DFT results

## CuIn3Ir2Mg3 [P-62m, hexagonal], (10-10) surface plane, 6.6-Å-thick slab
TM results
computed bandgap energy: 0.00 eV

## double perovskite Cs2NaSbCl6 [Fm-3m], neutral Cs vacancy, 30-atom cell, from the pure elements
r²SCAN+D4 results
remark: doubtful: it includes the strain energy of another functional's geometry
defect formation enthalpy ΔH_f: 5.05 eV

## V2MnBr6 [C2/m], neutral Br vacancy (next to 1 Mn and 2 V), 27-atom cell
LDA results
remark: not the ground state; doubtful: the moment doesn't fit the electron count, so bands are partly filled on this k-mesh
total spin moment per cell: 33.53 μB
maximum site-projected spin moment: 4.641 μB

## BiFeO6SrTi [R3, rhombohedral], F_O (next to 1 Fe and 1 Ti), sublattice concentration 1/24
r²SCAN+rVV10 results
remark: not the ground state
total spin moment per cell: 19 μB
maximum site-projected spin moment: 3.979 μB

## Al8Ti [I4/mmm, tetragonal], (001) surface plane, 7.8-Å-thick slab
GAM results
remark: doubtful: it includes the strain energy of another functional's geometry
surface energy per unit area: 2.09 J m-2

## F5MnRb2 [P4/mmm, tetragonal]
BEEF-vdW results
maximum site-projected spin moment: 3.605 μB
experiment: ordered moment 3.3 μB (for Mn, neutron powder diffraction)

## CoFe3Ni3Pt [Fmmm, orthorhombic], Cu_Ni (site 1 of 3), 16.7% Cu substitution
PBEsol results
remark: doubtful
total spin moment per cell: 23.18 μB

## Pd2SnY, (110) thin film, ~7 Å thick, outermost Pd replaced by Rh
PBEsol results
D(E) averaged from about 0.2 eV below to about 0.2 eV above E_F: 0.758 states/eV per atom